MgMnGe in P4/nmm | r²SCAN | density of states within about 0.2 eV of the Fermi energy: 0.503 states/eV per atom | spin polarization P close to the Fermi level: 2.94 % | largest single-site spin moment (m<sub>max</sub>): 3.228 Bohr magnetons; vs measured: ordered moment = 2.9 μB (powder, for Mn, 2 K, neutron diffraction)
(101)-oriented Co<sub>2</sub>B surface in I4/mcm, 4.8 Å thick | GGA-PBE | density of states within about 0.2 eV of the Fermi energy: 1.276 states/eV per atom | spin polarization P close to the Fermi level: -62.70 % | largest single-site spin moment (m<sub>max</sub>): 1.254 Bohr magnetons
Ge<sub>3</sub>C in P3m1 | LDA | density of states within about 0.2 eV of the Fermi energy: 0.159 states/eV per atom
CrP, (100) film, about 8 Å thick | GGA-PBE | density of states within about 0.2 eV of the Fermi energy: 0.975 states/eV per atom
Ge<sub>2</sub>SiC in R3m | PBE+D3(BJ) | density of states within about 0.2 eV of the Fermi energy: 0.139 states/eV per atom
(101)-oriented Cu<sub>2</sub>BaAs<sub>2</sub> surface in I4/mmm, 7.9 Å thick | r²SCAN | density of states within about 0.2 eV of the Fermi energy: 0.459 states/eV per atom
Mo in Im-3m, (001) surface, 4.7 Å film | LDA | density of states within about 0.2 eV of the Fermi energy: 2.181 states/eV per atom
(110)-oriented B2 RuSc surface, 13.4 Å thick | r²SCAN | density of states within about 0.2 eV of the Fermi energy: 0.750 states/eV per atom